crystal; space group; case; theory; remark; result; experiment
HfTi2SiC4; P3m1, no. 156; -; HSE06; doubtful: it includes the strain energy of another functional's geometry; energy of formation -0.25 eV/atom; -
SrAgSi3; I4mm, no. 107; -1.2% (110) biaxial strain; PBEsol+D3(BJ); -; calculated band gap 0.00 eV; -
HfTiSe2Te2; Pm; +1.5% biaxial strain in the (100) plane; LDA; -; density of states within about 0.2 eV of the Fermi level 0.346 states/eV per atom; -
Cs3Li2Br5; Imm2; -; PBEsol; -; "lowest optical phonon at the zone centre (negative if imaginary) 30.61 cm⁻¹; mean electronic relative permittivity 3.100; long-wavelength refractive index (mean over directions) 1.761"; -
MgTaGe; P4/nmm; -; r2SCAN+SOC; -; volume 18.6 Å³/atom; -
Mg2SCl2; R-3m, no. 166; -; LMBJ; -; mean electron mass 0.60 m_e; -
Ir4NiSi2; R-3m, no. 166; +4.5% (0001) biaxial strain; r²SCAN; -; lowest optical phonon at the zone centre (negative if imaginary) 90.19 cm⁻¹; -
scheelite-type CaMoO4; I41/a; +2% uniaxial strain along [001]; WC; -; calculated band gap 3.42 eV; unstrained CaMoO4 (tetragonal scheelite, I41/a): band gap 4.5 eV (single crystal, optical absorption)
Y3InN; Pm-3m, no. 221; -; BEEF-vdW; -; bulk modulus 86 GPa; -
Mg5Li; P-62m, no. 189; -; LDA; -; calculated band gap 0.00 eV; -
Al3P2As; C222, no. 21; -; r²SCAN; -; energy of formation -0.70 eV/atom; -
Y2CSe; P63/mmc, no. 194; -; PET-OMAD-S (machine-learned potential); -; energy of formation -1.22 eV/atom; -
tin ditelluride; P-3m1, no. 164; -; LDA; -; volume 29.8 Å³/atom; -
zinc selenide; P3m1, no. 156; +3% (0001) biaxial strain; PET-OMAD-S (machine-learned potential); -; volume 23.3 Å³/atom; unstrained ZnSe (F-43m): volume 22.55 Å³/atom (diffraction)
ordered Ta2.5Nb0.5Rh; P-4m2, no. 115; -; PBEsol; -; "lowest optical phonon at the zone centre (negative if imaginary) 88.20 cm⁻¹; resistivity from phonons at 300 K (in the basal plane) 29.30 μΩ cm; resistivity from phonons at 300 K (along c) 28.95 μΩ cm; electron-phonon coupling constant λ 0.338; electrons' mean free path at 300 K 5.995 nm"; -
SrEuPt2Ge6; Amm2, no. 38; -; HISS; -; volume 20.1 Å³/atom; -
scandium vanadate; P2/c, no. 13; at a pressure of 12 GPa; HSEsol; -; calculated smallest direct gap 3.621 eV; ScVO4 (I41/amd) at ambient pressure: optical gap 3.49 eV (77 K, lowest band of the luminescence excitation spectrum)
hafnium molybdate; P-3m1, no. 164; -3.6% (0001) biaxial strain; r2SCAN+D3(BJ); without LO-TO splitting; top optical phonon 1064 cm-1; -
Al2Ga3Sb2As3; Cm; -; r²SCAN; -; energy of formation -0.40 eV/atom; -
ScCo2Ag; P4/mmm; -; PBEsol; -; "density of states within about 0.4 eV of the Fermi level 0.985 states/eV per atom; spin polarisation near the Fermi level -78.42 %; highest zone-centre vibration of the computed cell 289.0 cm⁻¹; largest spin moment on one atom 1.037 μB"; -
BaPtZn2Si; I4mm, no. 107; -; PBEsol; -; "density of states within about 0.2 eV of the Fermi level 0.424 states/eV per atom; shear modulus (Hill average) 30.19 GPa; Young's modulus (Hill average) 80.41 GPa; elastic constant C11 123.8 GPa; elastic constant C12 35.49 GPa; elastic constant C13 70.53 GPa"; -
RbCuS; I4/mmm, no. 139; -; PBEsol; -; "hole mass (harmonic mean over directions) 1.401 m_e; elastic constant C11 20.96 GPa; elastic constant C12 15.63 GPa; elastic constant C13 5.22 GPa; elastic constant C33 45.86 GPa"; -
AlBN2; Pmc21, no. 26; -1% (001) biaxial strain; PBEsol; -; volume 7.9 Å³/atom; -
alpha-quartz germanium dioxide; -; -; rigid-ion Morse (force field); -; volume 16.6 Å³/atom; volume 13.54 Å³/atom (298 K, diffraction)